Simulation summary

[MACE-MPA-0 (machine-learned potential)] cubic In2Ge2O7, ε_biax = -0.5% in the (110) plane: average volume per atom = 10.9 Å³/atom [observed: unstrained In2Ge2O7 (C2/m): volume = 12.54 Å³/atom (diffraction)]